## MoRu (#221)
RPBE results
volume: 15.2 Å³/atom

## Ba2ZnWO6 (Fm-3m)
r²SCAN results
volume: 13.5 Å³/atom
lab value: volume 13.37 Å³/atom (diffraction)

## GeO7Sc2Si (#8)
GGA-PBE results
volume: 12.3 Å³/atom

## ordered Sn0.25Ge0.25Si0.5O2 (#1)
rigid-ion Morse (force field) results
volume: 16.6 Å³/atom

## W3S4Se2 (Cm)
MACE-MPA-0+D3(BJ) (machine-learned potential) results
volume: 18.8 Å³/atom

## Bi3SbTe6 (Pm)
PBE+D3(BJ) results
volume: 33.6 Å³/atom

## ordered W0.2Mo0.8 (#69)
MACE-MPA-0 (machine-learned potential) results
volume: 15.7 Å³/atom

## B2P2Ta3W3 (#38)
GGA-PBE results
volume: 13.4 Å³/atom

## HfZrO4 (Pban)
GGA-PBE results
volume: 11.4 Å³/atom

## N3Nb2Ti (#63)
r²SCAN results
volume: 10.3 Å³/atom

## O3Sc2 (#167)
AM05 results
volume: 11.6 Å³/atom
lab value: O3Sc2 (Ia-3): volume 11.80 Å³/atom (diffraction)

## AlGaNP (#156)
PET-OMAD-S (machine-learned potential) results
volume: 15.4 Å³/atom